Q: What does DFT-PBEsol give for Hf2Zr4Pt3Rh3 (#47) (superlattice period 1 + 1)?
A: The volume is 18.0 Å³ per atom.

Task: estimate the DFT-HSE06 result for BaSrCu6Si2 (P21/m) (2 + 2 superlattice).
Answer: volume 18.9 Å³ per atom

When AgGaS2 (I-42d) is measured, the volume is 21.15 Å³/atom (diffraction).
Task: estimate the TPSS result for AgGaS2 (P-4m2).
Answer: volume 21.9 Å³ per atom

Measurements on NbIrSi (Pnma) find a volume of 14.76 Å³/atom (diffraction).
Q: What does DFT-HSE06 give for NbIrSi (Pnma)?
A: The volume is 14.6 Å³ per atom.

Task: estimate the MACE-MPA-0 (machine-learned potential) result for CoPt2NiAl4 (#47) (remark: doubtful: it relaxed to a cell whose proportions differ from the given one's by over 8%).
Answer: volume 13.2 Å³ per atom

Q: What does rSCAN give for ordered Hg0.5Cd0.5Se (#122)?
A: The volume is 29.3 Å³ per atom.

Task: estimate the PET-MAD-S 1.6 (machine-learned potential) result for ZrCd6 (#225).
Answer: volume 24.0 Å³ per atom

Task: estimate the DFT-PBEsol result for HfRh2AsP (#156) (superlattice period 1 + 1).
Answer: volume 16.1 Å³ per atom

Q: What does DFT-PBEsol give for CaMg2Se3 (#164)?
A: The volume is 21.9 Å³ per atom.

Q: What does DFT-r2SCAN give for ordered Ba0.5Ca0.5Ag2Ge2 (#123) (superlattice period 1 + 1)?
A: The volume is 21.7 Å³ per atom.

Q: What does PET-OMAD-S (machine-learned potential) give for HfRu2Cu (P4/mmm)?
A: The volume is 14.3 Å³ per atom.

Q: What does DFT-r2SCAN give for AgAuCu2Co2Sn2 (#47) (superlattice period 1 + 1)?
A: The volume is 14.8 Å³ per atom.